Computed values

| Crystal | Symmetry | System | Theory | Remark | Result | measured |
|---|---|---|---|---|---|---|
| trigonal InAlNSb | P3m1 | - | PBE | - | theoretical band gap 0.00 eV | - |
| tetragonal EuAl₄ | I4/mmm | - | PBE | - | density 4.091 g/cm³; mean distance to the nearest neighbour 2.743 Å; lattice constant a 4.343 Å; lattice constant c 11.19 Å; mean distance from Al to its 4 nearest neighbours 2.640 Å | density 3.997 g/cm³ (X-ray density), a = 4.399, c = 11.174 Å (tetragonal BaAl4/ThCr2Si2 type, 300 K, powder X-ray diffraction) |
| monoclinic HfWNi₄ | C2/m | (100) surface plane, 7.8 Å thick film | PBE | doubtful: it includes the strain energy of another functional's geometry | surface energy 2.61 J/m2 | - |
| Cu4OS | P-43m | - | LAK | - | theoretical band gap 1.58 eV | - |
| tetragonal ScAlN₂ | P4/mmm | - | PBEsol | doubtful | energy of mixing from ScN and AlN in the Fm-3m structure 176.4 meV/atom | - |
| trigonal B₃N₂P | P3m1 | - | LDA | - | density of states within about 0.4 eV of the Fermi level 0.031 states/eV per atom | - |
| tetragonal Cd₂SSe | P4/mmm | (110) surface plane, 5.5 Å thick film | PBEsol | - | mean distance to the nearest neighbour 2.654 Å; distance between the film's outermost nuclei 3.249 Å; shortest distance between two atoms 2.573 Å | - |
| monoclinic InSe | - | freestanding sheet, 1 ML | LAK | - | ionization energy 5.67 eV | - |
| InGaAlN3 | Cm | (010) surface, 4.9 Å film | HSE06@PBE | - | theoretical band gap 1.91 eV | - |
| GeBiSbTe4 | C2/m | sheet, 1 layer | rev-vdW-DF2 | - | formation energy -0.11 eV/atom | - |
| rhombohedral BaPbSSe | R3m | (11-20) surface plane, 6.8 Å thick film | PBE | - | mean distance to the nearest neighbour 2.809 Å; distance between the film's outermost nuclei 4.749 Å; shortest distance between two atoms 2.681 Å | - |
| α-quartz SiO₂ | - | - | MACE-MPA-0 (machine-learned potential) | - | volume 13.4 Å³/atom | volume 12.54 Å³/atom (diffraction) |
| In2SeS | P-3m1 | sheet, 2 layers | PBEsol+D3(BJ) | - | ionization energy 5.81 eV | - |
| rhombohedral Au₅Sb | R32 | point defect As_Sb, 1 out of 4 | PET-MAD-S 1.6 (machine-learned potential) | - | substitution energy 0.35 eV | - |
| monoclinic MoSeTe | P2₁/m | freestanding sheet, N = 2 layers | PBE+D3(BJ) | - | mean distance to the nearest neighbour 2.607 Å; height between the outermost atoms 10.34 Å; mean spacing of the layers 6.611 Å | - |
| triclinic AlIn₃Se₄ | P1 | freestanding sheet, N = 2 layers | r²SCAN+D3(BJ) | doubtful | electron affinity 3.73 eV | - |